Simulation summary

## cubic perovskite O3PbZr
PET-OMat-S (machine-learned potential) results
longitudinal wave velocity of the polycrystalline aggregate: 5.748 km/s
S-wave velocity of the polycrystalline material: 3.150 km/s
ΘD (elastic): 427.1 K

## GaAlN2 (P3m1)
r²SCAN results
longitudinal wave velocity of the polycrystalline aggregate: 8.797 km/s
S-wave velocity of the polycrystalline material: 5.076 km/s
ΘD (elastic): 756.8 K

## L10 FeNi (P4/mmm)
PBE results
longitudinal wave velocity of the polycrystalline aggregate: 6.122 km/s
S-wave velocity of the polycrystalline material: 3.216 km/s
ΘD (elastic): 476.8 K
lab value: FeNi (alloy, Fm-3m): Debye temperature 419 K (from elastic constants, from low-temperature single-crystal elastic constants)

## TlMnF3 (Pm-3m), on the lattice of KMnF3
MACE-MPA-0 (machine-learned potential) results
longitudinal wave velocity of the polycrystalline aggregate: 4.011 km/s
S-wave velocity of the polycrystalline material: 2.074 km/s
ΘD (elastic): 276.4 K

## InSb (F-43m), on the lattice of GaSb
PET-OMat-S+D3(BJ) (machine-learned potential) results
longitudinal wave velocity of the polycrystalline aggregate: 4.059 km/s
S-wave velocity of the polycrystalline material: 0.947 km/s
ΘD (elastic): 105.1 K
lab value: unstrained InSb (F-43m): longitudinal speed of sound 3.59 km/s (293 K), transverse speed of sound 1.91 km/s (293 K); unstrained InSb (zincblende, F-43m): Debye temperature 200 K (from elastic constants)

## cubic AlCoRu (F-43m)
SevenNet-l3i5 (machine-learned potential) results
longitudinal wave velocity of the polycrystalline aggregate: 5.545 km/s
S-wave velocity of the polycrystalline material: 1.873 km/s
ΘD (elastic): 254.7 K

## orthorhombic Al4AsSb3 (Amm2)
PBEsol results
longitudinal wave velocity of the polycrystalline aggregate: 4.881 km/s
S-wave velocity of the polycrystalline material: 2.731 km/s
ΘD (elastic): 299.2 K

## L12 Au3Pd (Pm-3m)
PET-OMAD-S (machine-learned potential) results
longitudinal wave velocity of the polycrystalline aggregate: 3.485 km/s
S-wave velocity of the polycrystalline material: 1.371 km/s
ΘD (elastic): 182.7 K

## Mg2Pb (Fm-3m)
SevenNet-0 (machine-learned potential) results
longitudinal wave velocity of the polycrystalline aggregate: 3.142 km/s
S-wave velocity of the polycrystalline material: 1.631 km/s
ΘD (elastic): 179.7 K
lab value: Debye temperature 274 K

## cubic Ba3OSi (Pm-3m)
SevenNet-0 (machine-learned potential) results
longitudinal wave velocity of the polycrystalline aggregate: 3.634 km/s
S-wave velocity of the polycrystalline material: 1.808 km/s
ΘD (elastic): 189.2 K

## B1 PbTe
PET-OMAD-S (machine-learned potential) results
longitudinal wave velocity of the polycrystalline aggregate: 2.808 km/s
S-wave velocity of the polycrystalline material: 1.537 km/s
ΘD (elastic): 158.4 K
lab value: longitudinal speed of sound 2910 m/s (300 K, ultrasonic pulse-echo), transverse speed of sound 1610 m/s (rock-salt, ultrasonic), Debye temperature 136 K (from elastic constants, ultrasonic wave velocity)

## Ru2FePb (Fm-3m)
SevenNet-l3i5 (machine-learned potential) results
longitudinal wave velocity of the polycrystalline aggregate: 4.011 km/s
S-wave velocity of the polycrystalline material: 1.722 km/s
ΘD (elastic): 232.3 K

## C15 LaPt2 (Fd-3m)
PET-MAD-S 1.6 (machine-learned potential) results
longitudinal wave velocity of the polycrystalline aggregate: 3.514 km/s
S-wave velocity of the polycrystalline material: 1.639 km/s
ΘD (elastic): 202.3 K
lab value: Debye temperature 236 K

## cubic H6LiSrTi (F-43m)
PET-OMat-S (machine-learned potential) results
longitudinal wave velocity of the polycrystalline aggregate: 5.452 km/s
S-wave velocity of the polycrystalline material: 3.127 km/s
ΘD (elastic): 443.9 K

## tetragonal AlInSb2 (P-4m2)
LDA results
longitudinal wave velocity of the polycrystalline aggregate: 4.138 km/s
S-wave velocity of the polycrystalline material: 2.276 km/s
ΘD (elastic): 240.3 K

## tau-AlMn (P4/mmm)
PBE results
longitudinal wave velocity of the polycrystalline aggregate: 6.852 km/s
S-wave velocity of the polycrystalline material: 4.013 km/s
ΘD (elastic): 560.3 K